According to DFT-PBE, BaEuSc2O5 (P4/mmm) has a net magnetization of 0.00 μB/atom.

According to DFT-r2SCAN, ScPd2Au7 (Cmmm) has a formation energy from the elements of -0.36 eV per atom.

At the DFT-HSE06 level, GaSbO4 (I41md) shows a theoretical minimum direct energy gap of 2.91 eV.

According to r2SCAN+rVV10, Li3Y3Sb4 (I-43d) has a volume of 22.8 Å³/atom.

According to r2SCAN+U, LaNiO2 (P4/mmm) has a max. atomic moment of 1.07 μB, a saturation magnetic polarisation J_s of 0.00 T, a Fermi-level spin polarization magnitude of 0.0 % and an energy gain of the FM state over the most stable alternative spin configuration of -50 meV per magnetic atom.

According to DFT-r2SCAN, LuCo3 (R-3m) has a volume of 14.0 Å³/atom.

At the DFT-PBE level, La2Co7 (R-3m) shows a crystal density of 8.40 g/cm3, a decomposition energy ΔE_d (compound minus competing phases) of 41 meV atom⁻¹, an atomisation energy per atom of 4.86 eV per atom and a DOS(E_F) of 1.65 per eV per atom.

At the r2SCAN+rVV10 level, Eu(OH)Br (R3m) shows a theoretical band gap of 0.65 eV.

At the r2SCAN+rVV10 level, Hg2O (P3112) shows a net magnetization of 0.00 μB/atom.

At the DFT-r2SCAN level, CsTlO2 (C2/c) shows a formation energy from the elements of -1.07 eV per atom.

According to DFT-r2SCAN, ZrPd2Zn (Pmma) has a net magnetization of 0.00 μB/atom.

According to DFT-r2SCAN, PtRhO4 (P21/c) has a crystal density of 9.50 g/cm3, an atomisation energy per atom of 4.53 eV per atom and a DOS(E_F) of 0.297 per eV per atom.

According to r2SCAN+rVV10, RbSmO2 (R-3m) has a volume of 18.0 Å³/atom. In experiments on RbSmO2 (R-3m), the volume is 18.23 Å³/atom (diffraction).

At the DFT-PBE level, KCrCl3 (Pnma) shows a net magnetization of 0.00 μB/atom.

According to DD-RSH-CAM with spin-orbit coupling, rhombohedral BiAlO3 (R3c) has a theoretical band gap of 4.26 eV.

According to DFT-r2SCAN, ZnZr(BO3)2 (R-3) has a crystal density of 4.59 g/cm3, a decomposition energy ΔE_d (compound minus competing phases) of 48 meV atom⁻¹ and an atomisation energy per atom of 6.38 eV per atom.

At the DFT-r2SCAN level, Gd3Rh2In4 (P-62m) shows a max. atomic moment of 7.11 μB, a saturation magnetic polarisation J_s of 0.00 T, a Fermi-level spin polarization magnitude of 0.0 % and an energy gain of the FM state over the most stable alternative spin configuration of -2 meV per magnetic atom.

At the DFT-PBE level, Ti3GaB4 (P-6m2) shows a net magnetization of 0.00 μB/atom.

At the DFT-r2SCAN level, Chevrel phase CaMo6S8 shows a volume of 18.6 Å³/atom.

At the DFT-r2SCAN level, EuMg5Bi2Sb2 (P-3m1) shows a crystal density of 5.41 g/cm3, a decomposition energy ΔE_d (compound minus competing phases) of 6 meV atom⁻¹, an atomisation energy per atom of 2.66 eV per atom and a DOS(E_F) of 0.04 per eV per atom.

According to r2SCAN+rVV10, Mg6Zr4As5Se5 (P-3m1) has a net magnetization of 0.00 μB/atom.

According to DFT-r2SCAN, SrAlSnH (P3m1) has a volume of 22.4 Å³/atom.

At the DFT-r2SCAN level, Zr2MnOs (Fm-3m) shows a formation energy from the elements of -0.30 eV per atom.

At the DFT-HSE06 level, Be3BrF5 (C2) shows a theoretical minimum direct energy gap of 7.07 eV.